DFT results

r²SCAN+rVV10 predicts that monoclinic P4 Pt3 (P21/c) has a total magnetic moment per atom of 0.0 Bohr magnetons per atom. r²SCAN gives rhombohedral B1 Sc4 (R-3m) (remark: the magnetic order is undecided) a total magnetic moment per atom of 0.4 Bohr magnetons per atom. r²SCAN+rVV10 gives triclinic S5 Si1 Ti2 (P1) a total magnetic moment per atom of 0.0 Bohr magnetons per atom. r²SCAN gives hexagonal In1 Pd3 Si4 (P6/mmm) a total magnetic moment per atom of 0.0 Bohr magnetons per atom. r²SCAN+rVV10 gives monoclinic Bi1 H2 Li1 O4 (P21/c) a total magnetic moment per atom of 0.0 Bohr magnetons per atom. r²SCAN+rVV10 predicts that triclinic Bi1 Cu1 O6 V1 (P1) has a total magnetic moment per atom of 0.0 Bohr magnetons per atom. r²SCAN gives AlMo4N5 (Pm) a total magnetic moment per atom of 0.0 Bohr magnetons per atom. r²SCAN predicts that GdCo4B (P6/mmm) has a total magnetic moment per atom of 0.4 Bohr magnetons per atom. Experiment gives it a saturation moment per atom of 0.555 μB (extraction magnetometry at low temperature). r²SCAN+rVV10 predicts that monoclinic C1 O6 Pt1 Sn1 (P21) has a total magnetic moment per atom of 0.0 Bohr magnetons per atom. r²SCAN predicts that monoclinic Ge1 O6 Y2 Zn1 (Cc) has a total magnetic moment per atom of 0.0 Bohr magnetons per atom. PBEsol predicts that TiV2Al (F-43m) has a total magnetic moment per atom of 0.0 Bohr magnetons per atom. r²SCAN gives Heusler Co2ZnGe a total magnetic moment per atom of 0.0 Bohr magnetons per atom. HSEsol gives Cs2LiNbSe4 (C2) a total magnetic moment per atom of 0.0 Bohr magnetons per atom. r²SCAN predicts that tetragonal O1 Zn2 (P42/mmc) has a total magnetic moment per atom of 0.0 Bohr magnetons per atom. PBEsol predicts that L21 Fe2CrGa has a total magnetic moment per atom of 0.2 Bohr magnetons per atom. In experiments on Fe2CrGa (Fm-3m), the saturation moment per atom is 0.65 μB (L2_1). r²SCAN+rVV10 predicts that monoclinic Bi1 Mo2 O7 (P21) has a total magnetic moment per atom of 0.0 Bohr magnetons per atom.